First-principles data

tetragonal BaMoFeP2 [I-4m2] by r²SCAN -> quadrupole coupling size (Mo) 0.342 MHz, highest NQR line (Mo) 0.103 MHz, field gradient Vzz (Fe) 0.34 ×10²¹ V/m², field gradient's asymmetry (Fe) 0.00, field gradient Vzz (P) 2.62 ×10²¹ V/m², field gradient's asymmetry (P) 0.17
monoclinic K2CeYSe4 [P2/m] by HSE -> computed band gap 2.81 eV
HfPt2Al3 [Pmc21] by r²SCAN -> states at the Fermi level per eV per atom of its element (Hf 5d) 0.72, states at the Fermi level per eV per atom of its element (Pt 5d) 0.19, states at the Fermi level per eV per atom of its element (Al 3p) 0.30
trigonal BiPtSbO6 [P-31c] by HSE -> computed band gap 2.83 eV
orthorhombic NiIr5 [Amm2] by r²SCAN -> states at the Fermi level 1.02 per eV per atom
triclinic Cs2Sb2O5 [P1] by r²SCAN -> energy above hull 31 meV/atom, cohesive energy 3.94 eV/atom, density 4.77 g/cm³, formation energy with spin-orbit coupling -1.636 eV/atom
monoclinic MnSbPoO6 [Cc] by r2SCAN+U -> magnetisation 0.41 T
monoclinic Cu3V4O12 [Cm] by HSE -> computed band gap 0.60 eV
HfGeSe4 [Cmc21] by r2SCAN+rVV10 -> electrons per atom (filled shells, Hf 5d) 2.9, electrons per atom (filled shells, Ge 4s) 1.5, band centre from the valence band top (filled shells, Ge 4s) -8.23 eV, electrons per atom (filled shells, Ge 4p) 2.2, electrons per atom (filled shells, Se 4p) 4.3, band centre from the valence band top (filled shells, Se 4p) -3.31 eV
cubic tin(IV) iodide [P-43m] by r2SCAN+rVV10 -> volume 45.0 Å³/atom [observed: SnI4 (Pa-3): volume 46.07 Å³/atom (diffraction)]
rhombohedral Cr2Rh2N [R-3m] by r²SCAN -> mean Bader charge (Cr) 1.12 e, mean Bader charge (Rh) -0.37 e, mean Bader charge (N) -1.51 e
orthorhombic Nb2W4Si5 [Ibam] by r²SCAN -> absorption of a small sphere in water (400 to 700 nm) 12 μm²/μm³, absorption of a small sphere in water (700 to 1350 nm) 5.5 μm²/μm³
trigonal LaYPd2As2 [P-3m1] by r²SCAN -> states at the Fermi level per eV per atom of its element (La 5d) 0.53, states at the Fermi level per eV per atom of its element (La 4f) 0.027, states at the Fermi level per eV per atom of its element (Y 4d) 0.17, states at the Fermi level per eV per atom of its element (Pd 4d) 0.054, states at the Fermi level per eV per atom of its element (As 4s) 0.004, states at the Fermi level per eV per atom of its element (As 4p) 0.057
tetragonal Y4TiRh5 [P4/mmm] by r²SCAN -> volume 18.9 Å³/atom
orthorhombic La2Zn5In [Cmcm] by r²SCAN -> nearest neighbours (Zn–Zn) 2.56 Å, nearest neighbours (Zn–In) 2.68 Å, nearest neighbours (La–Zn) 3.16 Å
tetragonal ZrRh5Ga4 [P4/mmm] by r²SCAN -> field gradient Vzz (Zr) -6.22 ×10²¹ V/m², field gradient's asymmetry (Zr) 0.00, quadrupole coupling size (Zr) 26.5 MHz, highest NQR line (Zr) 7.94 MHz